Compound & Symmetry & System & Functional & Remark & Ionization potential (IP) [eV] & experiment \\
\hline
Ca4ScGa3O10 & P21/c & (010) surface & r²SCAN & - & 6.1 & - \\
Sc2Zr5S13 & P-1 & (001)-oriented surface & r2SCAN+rVV10 & - & 6.2 & - \\
cubic BaF2 & Fm-3m & (111)-oriented surface & r²SCAN & - & 7.6 & - \\
CuGeO3 & P21/m & (100)-oriented surface & r2SCAN+U+rVV10 & - & 7.3 & - \\
BaMn2Bi2 & P-3m1 & (01-11)-oriented surface & r2SCAN+rVV10 & - & 3.8 & - \\
Mg4Sb2O9 & P-3c1 & (0001)-oriented surface & r²SCAN & - & 6.0 & - \\
Sr(NO3)2 & Pa-3 & (111)-oriented surface & r2SCAN+rVV10 & - & 8.0 & - \\
ThSiS4 & P21/c & (100)-oriented surface & GGA-PBEsol & - & 6.5 & - \\
OsInGaAl & Pmn21 & (110)-oriented surface & r2SCAN+rVV10 & - & 4.6 & - \\
Sr2PaN3 & Fddd & (010)-oriented surface & r²SCAN & - & 2.7 & - \\
Ni7Ga16SeS32 & C2/m & (001)-oriented surface & r2SCAN+rVV10 & - & 4.4 & - \\
LiCa2ICl4 & P-1 & (001) surface & r2SCAN+rVV10 & - & 7.5 & - \\
Cr2GeO6 & Pnma & (010)-oriented surface & r²SCAN & - & 7.4 & - \\
Mn2O3 & Pbcn & (310)-oriented surface & r²SCAN & - & 5.1 & - \\
inverse perovskite Ba3SiO & - & (100)-oriented surface & r2SCAN+rVV10 & - & 1.8 & - \\
Ac2GaN3 & C2/c & (010) surface & r²SCAN & - & 1.9 & - \\
normal spinel MgAl2O4 & - & (100)-oriented surface & r²SCAN & - & 6.5 & - \\
BaPtSe2 & Cmcm & (110)-oriented surface & r2SCAN+rVV10 & - & 3.0 & - \\
AlSbO3 & P6322 & (0001)-oriented surface & r2SCAN+rVV10 & - & 5.4 & - \\
NaSbSe2 & R-3m & (10-14)-oriented surface & r2SCAN+rVV10 & - & 4.5 & - \\
CuTcO4 & P3121 & (01-12)-oriented surface & r2SCAN+U+rVV10 & - & 6.8 & - \\
BaPb2TeSe2 & P-3m1 & (01-12)-oriented surface & r2SCAN+rVV10 & - & 4.5 & - \\
NdSmAl2O6 & R32 & (10-14)-oriented surface & r²SCAN & 4f levels left out & 6.7 & - \\
Na3Sr2TaO6 & C2/m & (131)-oriented surface & r²SCAN & - & 4.0 & - \\
alpha-quartz GeO2 & P3221 & (0001)-oriented surface & r²SCAN & - & 8.7 & - \\
layered LiCoO2 & - & (0001)-oriented surface, non-spin-polarized & r²SCAN & - & 2.4 & - \\
AlSb2 & Cmc21 & (010)-oriented surface & r2SCAN+rVV10 & - & 5.1 & - \\
CsAgCdS2 & Cccm & (010)-oriented surface & r2SCAN+rVV10 & - & 3.1 & - \\
molybdenite (MoS2) & P63/mmc & (0001)-oriented surface & r2SCAN+rVV10 & - & 5.7 & MoS2 (2H monolayer, P63/mmc): ionisation energy 6.02 eV (monolayer, UPS) \\
chalcopyrite CdSiP2 & - & (110)-oriented surface & r2SCAN+rVV10 & - & 5.8 & - \\
Ba3SrRu2O9 & P63/mmc & (10-11) surface & r²SCAN & - & 3.0 & - \\
Cu3TaTe2Se2 & F-43m & (100)-oriented surface & r2SCAN+rVV10 & - & 4.6 & - \\